crystal & space group & case & theory & remark & result & experiment \\
\hline
Mg$_{2}$Al$_{2}$S$_{2}$Se$_{3}$ & P-3m1 & - & rVV10 & - & theoretical smallest direct gap 1.110 eV & - \\
CaGeF6 & Fm-3m & - & GLLB-SC & - & theoretical smallest direct gap 11.17 eV & - \\
Cs$_{2}$SeI$_{4}$ & I4/mmm & +2.4% biaxial (001) strain at constant perpendicular cell length & HSE06 hybrid DFT & - & theoretical smallest direct gap 2.660 eV; energy relative to the unstrained cell 2.487 meV/atom; mean in-plane stress, positive in tension 0.293 GPa & - \\
Ba$_{4}$PbO$_{5}$ & I4 & (001) plane strained biaxially by +3% & GW (G0W0@HSE06) & - & theoretical smallest direct gap 4.065 eV & - \\
RbZnInBr6 & P312 & - & GGA-PBEsol & - & theoretical smallest direct gap 2.748 eV & - \\
NaLiBe$_{2}$As$_{2}$ & P-3m1 & - & HSE12s & - & theoretical smallest direct gap 2.514 eV & - \\
La2Zn2AsSbO2 & P4mm & - & r2SCAN meta-GGA & - & theoretical smallest direct gap 0.460 eV & - \\
Sr$_{2}$SH$_{2}$ & P-3m1 & - & GGA-PBEsol & - & theoretical smallest direct gap 2.847 eV & - \\
BeS$_{2}$ & Pa-3 & - & N12 & - & theoretical smallest direct gap 1.642 eV & - \\
Li2HgSiSe4 & I-42m & - & r2SCAN50 & - & theoretical smallest direct gap 4.619 eV & - \\
BeHgS2 & Cm & +1.5% biaxial strain in the (001) plane, other dimensions held & HSE06 hybrid DFT & - & theoretical smallest direct gap 2.031 eV & - \\
Cd$_{5}$ZnSe$_{2}$Te$_{4}$ & P3m1 & - & r2SCAN0 & - & theoretical smallest direct gap 2.081 eV & - \\
Li2HgGeS2Se2 & C2 & - & HSE06 hybrid DFT & - & theoretical smallest direct gap 2.301 eV & - \\
InGa$_{3}$As$_{4}$ & P-43m & - & evGW@r2SCAN & - & theoretical smallest direct gap 1.062 eV & In0.25Ga0.75As (alloy, F-43m): band gap = 1.18 eV (film, strained on GaAs, optical measurement) \\
BeGaAlTe$_{4}$ & I-4 & (001) plane strained biaxially by +0.8% & evGW0@r2SCAN & - & theoretical smallest direct gap 2.650 eV & - \\
CsLiCu2Br4 & I222 & -1% uniaxial strain along [100] & HSE06 hybrid DFT & - & theoretical smallest direct gap 4.297 eV & - \\
ZrRuBr$_{6}$ & P31m & cell parameters taken from ZrRuI$_{6}$ & vdW-DF2 & - & theoretical smallest direct gap 1.257 eV & - \\
indium(I) chloride & Cmcm & - & HSE06@PBE & - & theoretical smallest direct gap 1.554 eV & - \\
Bi$_{2}$Sb$_{2}$STe$_{5}$ & R3m & - & HSE06 hybrid DFT & - & theoretical smallest direct gap 0.679 eV; hole mass (harmonic mean over directions) 0.316 m_e & - \\
SnGeSi$_{2}$O$_{8}$ & P2/m & - & PBE0 & - & theoretical smallest direct gap 5.327 eV & - \\
SrNa$_{2}$SiSSe$_{3}$ & Cm & - & evGW@r2SCAN & - & theoretical smallest direct gap 4.474 eV & - \\
MgO2 & Pa-3 & - & GW (G0W0@HSE06) & - & theoretical smallest direct gap 8.571 eV & MgO2 (Pa-3): optical gap = 4.41 eV (nanostructure, UV-Vis absorption) \\
Na2CdSTe & P3m1 & +1.12% shear strain between [1-100] and [0001] & DD-r2SCANH & - & theoretical smallest direct gap 2.821 eV & - \\
K2AuCuS2 & C2/m & - & HSE06 hybrid DFT & - & theoretical smallest direct gap 2.346 eV & - \\
rutile magnesium fluoride & - & relaxed from the rutile structure & GW (G0W0@r2SCAN) & - & theoretical smallest direct gap 11.91 eV & optical gap = 11.8 eV (single crystal, approximate one-photon absorption edge) \\
MgAu$_{2}$SnSe$_{3}$Te & Cm & - & sX-LDA & - & theoretical smallest direct gap 0.228 eV & - \\
Ga$_{3}$AlPSb$_{3}$ & Pmm2 & - & r2SCAN50 & - & theoretical smallest direct gap 2.933 eV & - \\
BaSrAuAs & F-43m & - & HSE06 hybrid DFT & - & theoretical smallest direct gap 1.278 eV; hole mass (harmonic mean over directions) 0.226 m_e; shear modulus (Hill average) 23.21 GPa; Young's modulus (Hill average) 58.38 GPa; elastic constant C11 88.25 GPa; elastic constant C12 16.16 GPa & - \\
silicon carbide & Imm2 & (001) plane strained biaxially by -1.5% & SCAN0 & - & theoretical smallest direct gap 3.462 eV & unstrained SiC (3C, F-43m): smallest direct gap = 6.0 eV (298 K) \\
NaBaLaI$_{6}$ & P3 & - & HSE06 hybrid DFT & - & theoretical smallest direct gap 3.947 eV & - \\
Y$_{2}$O$_{2}$ClBr & P4mm & - & HSE06 hybrid DFT & doubtful: it relaxed to a cell whose proportions differ from the given one's by over 8% & theoretical smallest direct gap 6.150 eV; hole mass (harmonic mean over directions) 0.958 m_e & - \\
half-Heusler ZrRhSb & - & - & HSE06 hybrid DFT & - & theoretical smallest direct gap 2.537 eV & - \\